orthorhombic Sr3ZrHfTiO9 in Amm2; GGA-PBEsol; calculated band gap E_g 2.6 eV
Ba2YNbO6 in Fm-3m, (110) surface, 9.0 Å film; HSE06@PBE; calculated band gap E_g 3.9 eV; vs observed: bulk Ba2YNbO6 (Fm-3m): band gap 3.8 eV (powder, diffuse reflectance)
monoclinic Au3CuSn4 in C2/m, (100)-oriented surface, 10.8 Å thick film; GGA-PBEsol; calculated band gap E_g 0.0 eV
NaCd in Pmmn; PBE+D2; calculated band gap E_g 0.0 eV
gamma-GaSe in R3m, sheet, 2 layers; HSE06@PBE; calculated band gap E_g 2.2 eV; vs observed: GaSe (R3m): band gap 2.3 eV (film, doped, 3 layers, 77 K, Scanning tunnelling spectroscopy)
AlGaN2 in Pca21, (100) surface, 5.5 Å film; HSE06@PBE; calculated band gap E_g 3.3 eV
LiGaO2 in Pna21, (100) surface, 8.1 Å film; HSE; calculated band gap E_g 3.6 eV; vs observed: bulk LiGaO2 (Pna21): band gap 5.2 eV
K3NaH4 in Pm-3m; PBEsol+D3; calculated band gap E_g 2.0 eV
rhombohedral GeBi2SeTe3 in R3m, two-dimensional (2D) nanosheet, 1-layer; vdW-DF-C09; calculated band gap E_g 0.2 eV
K2PtC2 in P-3m1; HSE06@PBE; calculated band gap E_g 1.8 eV
tetragonal Ru2Al3 in I4/mmm, (001)-oriented surface, 21.4 Å thick film; optB86b-vdW; calculated band gap E_g 0.0 eV
TiFeSb, (110)-cut slab, around 8 angstroms thick, outermost titanium swapped out for zinc; GGA-PBEsol; calculated band gap E_g 0.0 eV
Ga2SeS in R3m, sheet, 4 layers; DFT-LDA; calculated band gap E_g 1.0 eV
hexagonal ordered AlSe0.5S0.5 in P63mc, two-dimensional (2D) nanosheet, 1-layer; HSE06@PBE; calculated band gap E_g 2.8 eV
CdHgSeTe in R3m, (11-20) surface, 8.9 Å film; HSEsol; calculated band gap E_g 1.7 eV
monoclinic ordered SnSe0.75S1.25 in Cm, two-dimensional (2D) nanosheet, 2-layer; HSE06@PBE; calculated band gap E_g 1.6 eV; vs observed: bulk SnSe0.75S1.25 (alloy, P-3m1): optical gap 1.71 eV (300 K, piezoreflectance)
orthorhombic ordered Ge0.5Sn0.5S0.5Te0.5 in Amm2, two-dimensional (2D) nanosheet, 3-layer; rev-vdW-DF2; calculated band gap E_g 0.0 eV
trigonal ordered Mg0.5Zn0.5O in P3m1; GGA-PBEsol; calculated band gap E_g 1.6 eV; vs observed: Mg0.5Zn0.5O (alloy): band gap 4.5 eV (film, metastable solid solution)
lonsdaleite (C) in P63/mmc, (0001) surface, 6.2 Å film, hydrogen-capped; GGA-PBE; calculated band gap E_g 2.6 eV; vs observed: bulk C (phase not stated): band gap 5.4 eV
D011 NiAl3; optB88-vdW; calculated band gap E_g 0.0 eV; vs observed: band gap 0 eV (metallic, no gap)
hexagonal BP in P63/mmc, two-dimensional (2D) nanosheet, 5-layer; DFT-LDA; calculated band gap E_g 0.0 eV; vs observed: bulk BP (adamantine, F-43m): band gap 2.0 eV (300 K)
monoclinic In3Ga3Se4Te2 in Cm; PBE+D3(BJ); calculated band gap E_g 0.4 eV
ordered MoTe0.75S0.25Se, two-dimensional (2D) nanosheet; HSE06@PBE; calculated band gap E_g 1.7 eV
tetragonal LaZn2InAs in P4/nmm, (100)-oriented surface, 7.1 Å thick film; GGA-PBE; calculated band gap E_g 0.0 eV
hexagonal LiZnSb in P63mc; DFT-LDA; calculated band gap E_g 0.4 eV
orthorhombic Sb2Se3 in Pnma, two-dimensional (2D) nanosheet, 2-layer; DFT-LDA; calculated band gap E_g 0.7 eV; vs observed: bulk Sb2Se3 (orthorhombic, Pnma): band gap 1.2 eV
orthorhombic ordered Co2Hf0.5Zr0.5Ge2 in Cmmm; LAK; calculated band gap E_g 0.0 eV
rhombohedral GeBi2Te4 in R-3m; DFT-LDA; calculated band gap E_g 0.4 eV; vs observed: band gap 0.2 eV
ZrSSe in P-3m1, sheet, 3 layers; HSE; calculated band gap E_g 1.2 eV; vs observed: ZrSSe (P-3m1): band gap 1.46 eV (single crystal, n-type, approximate)
orthorhombic Li4AlTaO6 in Amm2, (010)-oriented surface, 10.3 Å thick film; DFT-LDA; calculated band gap E_g 3.1 eV
BN, two-dimensional (2D) nanosheet; GGA-PBEsol; calculated band gap E_g 4.6 eV
Janus SnSSe in P3m1, sheet, 1 layer; HSE06@PBE; calculated band gap E_g 1.6 eV; vs observed: SnSSe (alloy, P-3m1): band gap 1.59 eV (nanostructure, diffuse reflectance)